First-principles data

With PBEsol, we obtain for Mg4SnS3Se2 in Imm2 a theoretical band gap of 0.65 eV.
Calculations on Sc3RuLiAg in I4/mmm with r2SCAN+rVV10 yield an energy of formation of -0.32 eV/atom.
Calculations on H in P63/mmc (at 1 GPa) with sX-LDA (remark: without LO-TO splitting) yield a top optical phonon of 4473 cm-1.
Calculations on YNbSe4 in C2/c (+1% (010) biaxial strain) with HSE06 yield a theoretical smallest direct gap of 0.682 eV, an energy relative to the unstrained cell of 1.959 meV/atom and a mean in-plane stress, positive in tension of 1.259 GPa.
With HSE06, we obtain for RuRh2Al3 in P4/mmm (on the lattice of RuCo2Al3) a theoretical band gap of 0.00 eV.
Calculations on MgY3S in Pm-3m with PBEsol yield a volume of 27.7 Å³/atom.
Calculations on Li2CdSn in F-43m with r²SCAN yield a density of 5.253 g/cm³, a mean distance to the nearest neighbour of 2.930 Å, a lattice constant a of 6.766 Å and a mean distance from the Cd site to its 8 nearest neighbours of 2.930 Å. Experimentally, Li2CdSn (F-43m) has a = 6.727 Å (experimental value quoted from Pobitschka and Schuster).
Calculations on MgAg2Cu in I4/mmm (-2.4% (110) biaxial strain) with r2SCAN+SOC yield a volume of 15.6 Å³/atom.
With r²SCAN, we obtain for Zr2Pt2GaAl in P-6m2 a lattice constant a of 4.478 Å, a lattice constant c of 5.942 Å, a density of 10.77 g/cm³ and a mean distance to the nearest neighbour of 2.705 Å.
With BEEF-vdW, we obtain for Cu2CdSnSeSTe2 in Cm a theoretical band gap of 0.00 eV.
Calculations on MgHgTh2N4 in Pmm2 with r²SCAN yield a volume of 16.3 Å³/atom.
Calculations on MgTa2Sn in P4/mmm with optB86b-vdW yield a density of states within about 0.2 eV of the Fermi level of 0.415 states/eV per atom and a mean Fermi velocity of 4.528 10⁵ m/s.